Computed values

1T-HfS2 [P-3m1] by HSE06 -> theoretical smallest direct gap 2.697 eV
MnFeGe4 [I422] by PBE -> lattice constant a 5.932 Å, lattice constant c 4.964 Å, density 7.629 g/cm³, mean distance to the nearest neighbour 2.535 Å, shortest distance between two atoms 2.482 Å
Ni2Al5 [P63/mmc], neutral Al-on-Ni antisite defect (12-fold site), 28-atom cell, Ni-rich by SevenNet-l3i5 (machine-learned potential) -> defect formation energy 2.6 eV
orthorhombic tridymite (SiO2) [C2221], (110) surface, 4.4 Å film by HSEsol -> electron affinity 2.4 eV; vs experiment: SiO2 (amorphous): electron affinity = 0.9 eV (298 K)
rutile HfO2 [P42/mnm] by PBE -> volume 13 Å³/atom; vs experiment: HfO2 (P21/c): volume = 11.53 Å³/atom (diffraction)
ZnSnCTe [I212121], under -1% of biaxial strain in the (001) plane ({001} on the underlying tetragonal axes) by PBE -> lattice constant a 5.321 Å, lattice constant b 5.438 Å, lattice constant c 12.19 Å
ErP [Fm-3m], (001) surface, 5.6 Å film by r2SCAN (remark: not the ground state) -> work function 4.0 eV
(0001)-oriented Cu3Sn surface [P63/mmc], 4.2 Å film by PBEsol (remark: doubtful: the k-mesh, or the interpolation on it, may be too coarse) -> work function 4.5 eV
(10-10)-oriented 4H-SiC surface, 5.4 Å film, hydrogen-capped by PET-MAD-S 1.6 (machine-learned potential) -> surface energy relative to the bulk and H2 molecules 0.082 J/m²
wurtzite InAs [P63mc], (10-10) surface, 3.7 Å film by PBEsol -> surface energy 0.4 J/m2; vs experiment: InAs (F-43m): surface energy = 0.43 J/m² (single crystal, (110) face, indentation)
ordered NaAl0.5In0.5Si2O6 [C2], Sr incorporated on the Na sublattice (site 2 of 2), 1 in 4 by r2SCAN (remark: doubtful: it includes the strain energy of another functional's geometry) -> substitution energy 0.8 eV
(110)-oriented cristobalite-like GeSe2 surface [I-42d], 14.3 Å film by PBEsol -> electron affinity 4.7 eV
InGaSe2, Hg substituting for In in a sheet, 1 in 8 by r²SCAN+rVV10 (remark: doubtful) -> work function 5.6 eV
ordered GeAs0.5P0.5, Si incorporated on the As sublattice (site 3 of 3) in a sheet, 11.1% Si by PBE+D3(BJ) (remark: doubtful) -> ionization energy 5.3 eV
Bi2SeTe2 [R3m], sheet, 2 layers by PBE+D3(BJ) (remark: doubtful) -> ionization energy 5.6 eV
ordered Hf0.25Ti0.75N [Cmmm] by r2SCAN -> density of states within about 0.4 eV of the Fermi level 0.409 states/eV per atom
Sn2GeSi9 [Cm] by PBEsol -> bulk modulus 79 GPa
Bi2O2Se [I4/mmm], Cl substituting for Se, 1 in 5 by PBE -> lattice constant a 3.968 Å, lattice constant c 12.23 Å, mean distance from the doped site to its 20 nearest neighbours 3.604 Å, change in volume per atom 0.684 %
(110)-oriented zinc-blende InP surface [F-43m], 10.4 Å film by PBEsol -> ionization energy 5.2 eV; vs experiment: ionisation energy = 5.69 eV ((110) face, photoelectric threshold)
CaMgWMoO8 [I-4] by RPBE (remark: doubtful) -> hole mass (harmonic mean over directions) 2.106 m_e
In2VPO8 [Amm2] by CHGNet 0.3.0 (machine-learned potential) -> shear modulus (Hill average) 27.11 GPa, Young's modulus (Hill average) 71.41 GPa, highest zone-centre vibration of the computed cell 953.3 cm⁻¹, energy of mixing from InVO4 and InPO4 in the Cmcm structure 10.60 meV/atom, Poisson's ratio (Hill average) 0.317, longitudinal speed of sound in a polycrystal 4.721 km/s
luzonite-type In0.25Ga0.75P by PBE0@PBE -> theoretical band gap 2.5 eV
ordered W0.5Mo0.5N [Cmce], neutral Mo monovacancy, 32-atom cell, from the pure elements by PBE -> defect formation energy 0.4 eV
(110)-oriented ordered Sc0.4In0.2Al0.4N surface [C2/m], 8.8 Å film by PBE -> surface energy 1.9 J/m2
mackinawite (FeS), sheet, 3 layers by rVV10 (remark: doubtful) -> theoretical band gap 0.0 eV; vs experiment: bulk FeS (phase not stated): band gap = 0.1 eV
(100)-oriented β-GaAlO3 surface, 11.8 Å film by HSE06@PBE -> electron affinity 3.4 eV
Ge2SbAlSe5 [P3m1], sheet, 1 layer by LDA -> theoretical band gap 0.7 eV
BaThTe4 [C2/m] by PBEsol -> density of states within about 0.4 eV of the Fermi level 0.174 states/eV per atom, shear modulus (Hill average) 21.27 GPa, Young's modulus (Hill average) 53.85 GPa, Poisson's ratio (Hill average) 0.266, longitudinal speed of sound in a polycrystal 3.056 km/s, transverse speed of sound in a polycrystal 1.726 km/s
PdPtCl4 [Pc], sheet, 1 layer by LDA (remark: doubtful) -> ionization energy 6.4 eV
Sn2SiGeO8 [Pmmm] by r2SCAN -> volume 10 Å³/atom
PbI2 [P63mc], sheet, 1 layer by HSE06@PBE -> theoretical smallest direct gap 3.589 eV; vs experiment: bulk PbI2 (4-layer polytype, P63mc): band gap = 2.56 eV (4.2 K)
W2Te3S, sheet by PBE -> energy of mixing from WTe2 and WS2 as such sheets 12.19 meV/atom